Calculated properties

We ran GFN1-xTB (tight binding) on In4SbP3 in P-43m (remark: without LO-TO splitting) and found that its highest Γ-point phonon frequency is 326 cm^-1.

We ran PET-OMAD-S (machine-learned potential) on alpha-tin in Fd-3m (+1.6% [001] uniaxial strain) (remark: without LO-TO splitting) and found that its highest Γ-point phonon frequency is 182 cm^-1. Measurements on Sn (alpha-Sn, diamond structure, Fd-3m) find a highest zone-centre phonon of 197 cm⁻¹ (film, Raman spectroscopy).

We ran LDA on filled skutterudite CeRu4P12 (2 GPa) (remark: without LO-TO splitting) and found that its highest Γ-point phonon frequency is 443 cm^-1.

When Hf2N in P42/mnm (+2.4% biaxial strain in the (001) plane) is calculated with PBEsol (remark: without LO-TO splitting), the highest Γ-point phonon frequency is 560 cm^-1.

We ran PBEsol on ScGaGeSiO7 in P1 (remark: without LO-TO splitting) and found that its highest Γ-point phonon frequency is 1045 cm^-1.

We ran Stillinger-Weber (force field) on a sheet of WSeTe (+2% biaxial strain in its plane) (remark: without LO-TO splitting) and found that its highest Γ-point phonon frequency is 344 cm^-1.

We ran PBE on alpha-tantalum hemicarbide in P-3m1 (biaxial ε_∥ = +1%, (0001) plane) (remark: without LO-TO splitting) and found that its highest Γ-point phonon frequency is 633 cm^-1.

When CuAlC2O6 in R-3 is calculated with MACE-MPA-0 (machine-learned potential) (remark: without LO-TO splitting), the highest Γ-point phonon frequency is 1355 cm^-1.

When hcp ruthenium (6 GPa) is calculated with PBEsol (remark: without LO-TO splitting), the highest Γ-point phonon frequency is 279 cm^-1.

When Cu2Cr2PAs in P4mm is calculated with PET-OMat-S (machine-learned potential) (remark: without LO-TO splitting), the highest Γ-point phonon frequency is 354 cm^-1.

We ran PBEsol on RhPtGa2 in P4/mmm (remark: without LO-TO splitting) and found that its highest Γ-point phonon frequency is 225 cm^-1.

We ran PBE on TiS in P63/mmc (+2.25% biaxial strain in the (0001) plane, other dimensions held) (remark: without LO-TO splitting) and found that its highest Γ-point phonon frequency is 322 cm^-1.

We ran PBEsol on NbMo in Cmmm (8 GPa) (remark: without LO-TO splitting) and found that its highest Γ-point phonon frequency is 271 cm^-1.

We ran MACE-MPA-0 (machine-learned potential) on IrCo3Si4 in R3 (-3% (0001) biaxial strain, out-of-plane dimension fixed) (remark: without LO-TO splitting) and found that its highest Γ-point phonon frequency is 469 cm^-1.

We ran PET-OMat-S (machine-learned potential) on ZrCoSi4 in Amm2 (remark: without LO-TO splitting) and found that its highest Γ-point phonon frequency is 422 cm^-1.

We ran PET-MAD-S 1.6 (machine-learned potential) on GeSi4C5 in P3m1 (remark: without LO-TO splitting) and found that its highest Γ-point phonon frequency is 907 cm^-1.

We ran PBE+D3(BJ) on silicon diselenide in Ibam (lattice fixed to that of SiS2) (remark: without LO-TO splitting) and found that its highest Γ-point phonon frequency is 512 cm^-1. In the lab, unstrained SiSe2 (bulk chain structure of edge-sharing tetrahedra, Ibam) shows a highest zone-centre phonon of 515 cm⁻¹ (Raman).

We ran SevenNet-l3i5 (machine-learned potential) on rock-salt VN in Fm-3m (remark: without LO-TO splitting) and found that its highest Γ-point phonon frequency is 111 cm^-1.

We ran PET-OMat-S (machine-learned potential) on Pt3Au in Pm-3m (remark: without LO-TO splitting) and found that its highest Γ-point phonon frequency is 170 cm^-1.

We ran PBEsol on KLiTe in P4/nmm (biaxial ε_∥ = +1%, (001) plane) (remark: without LO-TO splitting) and found that its highest Γ-point phonon frequency is 343 cm^-1.

When MgCdNF in P3m1 is calculated with PBEsol (remark: without LO-TO splitting), the highest Γ-point phonon frequency is 562 cm^-1.

When GeSi3 in R3m (biaxial ε_∥ = -2.4%, (0001) plane) is calculated with Tersoff (force field) (remark: without LO-TO splitting), the highest Γ-point phonon frequency is 547 cm^-1. When Si0.75Ge0.25 (diamond-type random alloy, Fd-3m) is measured, the highest zone-centre phonon is 502 cm⁻¹ (film, 300 K, Raman scattering).

We ran MACE-MPA-0 (machine-learned potential) on bismuth nickelate in R3c (remark: doubtful: it relaxed to a cell whose proportions differ from the given one's by over 8%; without LO-TO splitting) and found that its highest Γ-point phonon frequency is 469 cm^-1.

When CoNiCu in Fmm2 is calculated with PET-OMat-S (machine-learned potential) (remark: without LO-TO splitting), the highest Γ-point phonon frequency is 258 cm^-1.